We ran DFT (PBE) on rhombohedral Sn₄As₃ [No. 166] and found that its lattice parameter along the a axis is 4.149 Å and its unit cell dimension c is 36.80 Å. In experiments on it, a = 4.09, c = 36.06 Å (laitakarite type).

We ran rev-vdW-DF2 on iodine substituting for tellurium (site 3 of 3) in trigonal W₂SeTe₃ [No. 156] (1/12 substitution) and found that its lattice parameter along the a axis is 3.469 Å, its unit cell dimension c is 13.86 Å, its mean dopant–neighbour distance over the 3 closest atoms is 2.767 Å and its per-atom volume change ΔV/V0 is -0.344 %.

When zinc substituting for silicon in rhombohedral Zr₃Mo₃Si₂ [No. 155] (25% Zn doping, in-plane biaxial strain of -2%, (0001) orientation (pseudocubic {111})) is calculated with DFT (PBEsol), the lattice parameter along the a axis is 7.100 Å, the unit cell dimension c is 8.998 Å, the mean dopant–neighbour distance over the 12 closest atoms is 2.890 Å and the per-atom volume change ΔV/V0 is 0.825 %.

When orthorhombic TlGaSeTe [No. 69] is calculated with DFT (PBEsol), the lattice parameter along the a axis is 6.605 Å, the unit-cell edge length b is 11.40 Å, the unit cell dimension c is 11.73 Å, the density ρ is 7.224 g/cm³, the nearest-neighbor distance averaged over all atoms is 2.711 Å and the average bond length from Tl to its 10 closest atoms is 3.433 Å.

We ran rev-vdW-DF2 on Ta substituting for W in WMoSe4 [P-6m2] (1 in 4) and found that its lattice parameter along the a axis is 3.326 Å, its unit cell dimension c is 12.93 Å, its mean dopant–neighbour distance over the 6 closest atoms is 2.574 Å and its per-atom volume change ΔV/V0 is 0.450 %.

We ran r2SCAN meta-GGA on Hg substituting for In in AgInTe2 [R-3m] (1 in 7) and found that its lattice parameter along the a axis is 4.255 Å, its unit cell dimension c is 20.75 Å, its mean dopant–neighbour distance over the 6 closest atoms is 3.075 Å and its per-atom volume change ΔV/V0 is -0.359 %.

When orthorhombic MnInAlO₄ [No. 74] is calculated with DFT (PBEsol) (remark: not the ground state), the lattice parameter along the a axis is 5.902 Å, the unit-cell edge length b is 6.237 Å and the unit cell dimension c is 8.661 Å.

We ran r2SCAN meta-GGA on germanium substituting for aluminum (next to 3 N) in trigonal In₃Al₃N₄P₂ [No. 156] (11.1% Ge substitution) and found that its lattice parameter along the a axis is 3.541 Å, its unit cell dimension c is 17.89 Å, its mean dopant–neighbour distance over the 3 closest atoms is 2.497 Å and its per-atom volume change ΔV/V0 is 1.376 %.

When silicon substituting for hafnium (site 2 of 2) in orthorhombic Hf₃ZrO₈ [No. 25] (1/6 substitution) is calculated with DFT (PBE), the lattice parameter along the a axis is 3.518 Å, the unit-cell edge length b is 7.224 Å, the unit cell dimension c is 5.260 Å, the mean dopant–neighbour distance over the 4 closest atoms is 1.693 Å and the per-atom volume change ΔV/V0 is -1.462 %.

When monoclinic In₃GaN₄ [No. 6] is calculated with DFT (PBE), the lattice parameter along the a axis is 6.985 Å, the unit-cell edge length b is 3.476 Å and the unit cell dimension c is 10.45 Å.

When trigonal V₂Si₃C₅ [No. 156] is calculated with DFT (PBE), the lattice parameter along the a axis is 3.117 Å and the unit cell dimension c is 12.98 Å.

When antimony substituting for tellurium (site 1 of 5) in rhombohedral Cd₂Hg₂ZnTe₅ [No. 160] (20% Sb substitution) is calculated with r2SCAN meta-GGA, the lattice parameter along the a axis is 4.545 Å, the unit cell dimension c is 56.53 Å, the mean dopant–neighbour distance over the 4 closest atoms is 2.710 Å and the per-atom volume change ΔV/V0 is -0.874 %.

When rhombohedral Cd₂SSe [No. 160] is calculated with DFT (PBEsol), the lattice parameter along the a axis is 4.213 Å, the unit cell dimension c is 20.67 Å, the density ρ is 5.266 g/cm³, the nearest-neighbor distance averaged over all atoms is 2.553 Å and the shortest interatomic contact is 2.524 Å.

We ran DFT (PBEsol) on C15 ZrFe2 [Fd-3m] and found that its lattice parameter along the a axis is 6.921 Å. In the lab, ZrFe2 (Fd-3m) shows a = 7.087 Å (diffraction).

When tetragonal CaN₂ (calcium diazenide) [No. 139] is calculated with r2SCAN meta-GGA, the lattice parameter along the a axis is 3.578 Å, the unit cell dimension c is 5.968 Å, the density ρ is 2.959 g/cm³, the nearest-neighbor distance averaged over all atoms is 1.621 Å and the shortest interatomic contact is 1.253 Å. In experiments on it, a = 3.575, c = 5.984 Å (298 K, powder X-ray diffraction).

We ran DFT (PBE) on tetragonal La₂AgCuSb₄ [No. 115] and found that its lattice parameter along the a axis is 4.449 Å, its unit cell dimension c is 10.54 Å, its density ρ is 7.452 g/cm³, its nearest-neighbor distance averaged over all atoms is 3.011 Å and its average bond length from Ag to its 12 closest atoms is 3.145 Å.